AcZn3N3 (R-3c); HSE06; calculated Eg^dir 2.39 eV; calculated density 6.67 g/cc; E_hull (compound itself excluded from the hull) 122 meV atom⁻¹
ScCO3(OH) (C2/m, #12), element: O; r2SCAN; avg. screening shift (O 1s) 2.79 eV
Hg2SnCl6 (C2/m, #12); the Bethe-Salpeter equation (on r2SCAN's bands); BSE-calculated electron–hole binding energy of the lowest-lying spin-singlet exciton 0.954 eV; energy offset ΔE of the lowest optically bright exciton from the lowest singlet state 283 meV; total oscillator strength f_tot of the first bright exciton 0.18 per nm³; first bright exciton's oscillator strength in its most strongly absorbed polarisation 0.5 per nm³; singlet–triplet energy gap ΔEST 245.6 meV
Pr2PtSi3 (P6/mmm); r2SCAN+rVV10; calculated density 7.34 g/cc; E_hull (compound itself excluded from the hull) -74 meV atom⁻¹; total density of states (TDOS) at EF 0.43 per eV per atom
SrLa4Ti4O15 (P321, #150); PBEsol; mean atomic volume 12.0 A^3/atom
NaV2S4 (C2/m, #12); PBEsol (remark: the magnetic order is undecided); max. atomic moment 0.30 μB; saturation magnetic polarisation Js 0.00 T; magnitude of the spin polarization at the Fermi level 0.0 %; energy by which FM order is favored over the best competing order -1 meV per magnetic atom
Cs4TeS5 (Pmn21, #31); r2SCAN+rVV10; mean atomic volume 34.4 A^3/atom
KPdH2 (P4/mmm, #123); r2SCAN; smallest principal value of the phonon-limited resistivity tensor at 300 K 2.84 μΩ-cm; maximum-to-minimum directional resistivity ratio 43.61; r2SCAN electron-phonon resistivity at 77 K in the Ziman approximation 0.33 μΩ-cm; r2SCAN phonon-limited TCR at 300 K 0.67 % per K; Drude momentum relaxation time at T = 300 K calculated with r²SCAN 44.3 fs; intraband plasma energy at the r2SCAN level 5.12 eV
Zr6RuSb2 (P-62m, #189); phonons alone in r2SCAN, at 300 K; electron mean free path λ at 300 K (r2SCAN) 1.7 nm
indium sulfide bromide (Pmmn, #59); HSE06; calculated Eg^dir 2.63 eV
VO2(ClO2) (C2); r2SCAN; static εr 78.0
Rb2UHfO6 (P4/mmm, #123); r2SCAN, of the electrons alone, at long wavelengths; index of refraction 2.183; linear birefringence 0.048
NaLi2Sn2 (P4/mbm, #127); r2SCAN; net magnetization 0.00 μB per atom
Pb2ZrTiO6 (R3); HSE06; calculated VBM–CBM gap 3.66 eV
NaLi3F4 (I4/mmm, #139); r2SCAN+U; formation enthalpy -3.07 eV/atom
TlEr2In3O9 (P63cm); r2SCAN (remark: 4f levels left out); calculated Eg^dir 1.61 eV
samarium vanadate (Ia-3d, #230); r2SCAN, of the electrons alone, at long wavelengths; index of refraction 1.986; linear birefringence 0.000
nordenskiöldine (CaSn(BO3)2); DD-r2SCANH with spin-orbit coupling; calculated VBM–CBM gap 7.78 eV
tetragonal CsAgCl2; PBEsol, at 300 K with vibrations; V(300 K) from PBEsol including phonons 31.28 A^3/atom [measured: CsAgCl2 (Cmcm): volume = 29.84 Å³/atom (diffraction)]
HZO (P21, #4); r2SCAN; optical dielectric constant 4.87; min. optical phonon freq. (Γ point) 123 cm⁻¹; highest zone-centre phonon wavenumber with the longitudinal-optical (LO) correction 790 cm⁻¹; average frequency of the IR-active modes 230 cm⁻¹; ionic contribution to the static dielectric constant 18.8
sinhalite (MgAlBO4); r2SCAN (remark: with a line 81% as strong at 1087 cm⁻¹); frequency of the most intense IR-active phonon from 770 to 1250 cm⁻¹ 922 cm⁻¹
TlBi3O4I2 (Amm2, #38); at 0 K, r2SCAN; maximum clamped Pockels coefficient r^S 10.79 pm/V; constant-strain EO figure of merit n³r in the most favorable direction 161.5 pm/V; maximum clamped n³r/ε (ε along the applied field) 4.55 pm/V
SrCaAl4 (F-43m, #216); r2SCAN; mean atomic volume 22.4 A^3/atom
KAsS2 (C2/c, #15); rev-vdW-DF2; net magnetization 0.00 μB per atom
scandium tantalate (I-4m2, #119); HSE06; calculated VBM–CBM gap 4.26 eV
PbBi4Te7 (P-3m1, #164); r2SCAN; CBM effective mass 0.29 m_e [measured: electron mass = 0.29 m_e (298 K, effective carrier mass, strongly degenerate n-type, plasma-edge reflectivity)]
Ca2YN2 (P-3m1, #164); r2SCAN; mean atomic volume 19.9 A^3/atom
CuZnGa2 (P4/mmm, #123); r2SCAN; calculated VBM–CBM gap 0.00 eV
fluorite-type platinum dialuminide (Fm-3m, #225); r2SCAN; ρ(300 K) for 8 nm × 8 nm wire from r2SCAN 17.1 μΩ-cm
cesium platinum iodide (I4mm, #107); r2SCAN+rVV10; formation enthalpy -0.91 eV/atom
Pb2ZnI6 (Pm); r2SCAN+rVV10; net magnetization 0.00 μB per atom
chalcopyrite BeGeN2; G0W0 from r2SCAN (with r2SCAN's spin-orbit coupling added); calculated direct QP gap (G₀W₀+SOC) 5.05 eV; calculated energy difference between the lowest direct and fundamental quasiparticle gaps (G₀W₀ including spin–orbit coupling) 0.07 eV